Simulation summary

compound  symmetry  case  measured  theory  remark  result
cubic GdLu3O6  #206  (211) face  -  r²SCAN  may be polar  surface formation energy 1.92 J/m2
orthorhombic ZrW2N4  #60  (100) face  -  r²SCAN  -  ionization potential (IP) 2.52 eV
monoclinic SrLaTiN3  #15  -  -  r²SCAN  -  calculated energy band gap 2.23 eV
rhombohedral TlLaS2  #166  carriers: holes  -  PBEsol, with HSE06's band energies  -  μ_h (best axis, full matrix elements) 85 cm²/Vs; basal-plane hole mobility (tetragonal, trigonal or hexagonal crystal) 62 cm²/Vs; μ_h along c (tetragonal, trigonal or hexagonal) 85 cm²/Vs; p-type weighted mobility μ_p(m_d*/m_0)^(3/2) 18 cm²/Vs; τ_m (holes) 16 fs; thermopower magnitude at a hole density of 10¹⁸ cm⁻³ from the same model 350 μV/K
orthorhombic MnGe7O16  #65  -  -  HSE  -  bandgap calculated with spin–orbit coupling (SOC) 3.17 eV; calculated density 6.12 g/cm^3; signed distance to the hull of all other phases (positive above) 0 meV atom⁻¹
hexagonal MgW2C3  #194  -  -  r2SCAN with the coupling to phonons  -  Sommerfeld constant γ from r2SCAN 12.16 mJ/(mol K²)
tetragonal Cs4CdIn2Si20  #131  -  -  HSE  -  calculated energy band gap 0.99 eV
orthorhombic Ba11AlAs9  #45  -  -  r2SCAN+rVV10  -  shear modulus G 21 GPa; Young's modulus (Y) 51 GPa
rhombohedral Zn2Sc2O5  #160  -  -  r²SCAN  -  compression modulus 161 GPa
Be2B2O5  C2  -  -  DD-r2SCANH  -  minimum direct energy gap less the fundamental gap with the dielectric-dependent hybrid DD-r²SCANH 0.40 eV
monoclinic Cu2Ga2SeS3  #5  -  -  r²SCAN  -  enthalpy of formation -0.67 eV/atom
orthorhombic Be3WN4  #31  -  -  HSE  -  calculated energy band gap 4.16 eV
Mg2SnTa2O9  C2/c  -  -  HSE  -  net magnetization 0.00 μ_B/atom
triclinic (BF3)(SeOF2)(CF4)2  #1  gap: G0W0  -  G0W0@r2SCAN  -  minimum vertical gap from one-shot GW before the excitonic correction 9.88 eV
PdAu3H  P4/nmm  -  -  r²SCAN  -  mean atomic volume 14.2 Å³ per atom
hexagonal Na2MgSi  #194  -  -  HSE06+D3  -  calculated energy band gap 0.32 eV
rhombohedral ScIrS3  #148  -  -  r²SCAN  -  calculated density 5.96 g/cm^3; signed distance to the hull of all other phases (positive above) 105 meV atom⁻¹; E_coh 5.25 eV/atom
tetragonal Li4CuAgSb2  #122  -  -  r2SCAN+rVV10  -  shear modulus G 33 GPa; Young's modulus (Y) 83 GPa
tetragonal Cu2HgSiTe4  #82  -  -  perturbation theory (r2SCAN)  -  optical dielectric constant (AMSET input) 13.2
vacancy-ordered double perovskite cesium tin(IV) chloride  -  -  band gap 3.9 eV (vacancy-ordered double perovskite)  HSE  -  calculated energy band gap 4.04 eV
CuNb3O8  P-1  -  CuNb3O8 (P21/c): volume 11.67 Å³/atom (diffraction)  r²SCAN  -  mean atomic volume 13.8 Å³ per atom
monoclinic Zr2Al5Si  #11  -  -  r²SCAN  -  r2SCAN resistivity of a square wire of width 8 nm at 300 K, including any spin-orbit correction 28.4 μΩ cm; electron Drude lifetime τ_D at T = 300 K from r2SCAN, with spin–orbit correction if any 23.9 fs; phonon contribution to the resistivity at 77 K from Ziman's formula with the r2SCAN functional and any spin-orbit coupling (SOC) correction 1.39 μΩ cm; r2SCAN plasma frequency 3.95 eV; phonon-limited TCR at 300 K (r2SCAN, including any SOC correction) 0.396 % per K; resistivity along the most resistive direction divided by that along the least resistive (r²SCAN, any spin-orbit correction included) 1.07
cubic HfTaMo2  #225  -  -  r²SCAN  -  mean atomic volume 17.3 Å³ per atom
Ti5B12O26  C2  -  -  r2SCAN+U  the magnetic order is undecided  maximum atomic magnetic moment μ_max 0.75 Bohr magnetons; J_s 0.07 T; energy by which FM order is favored over the best competing order -4.3 meV per magnetic atom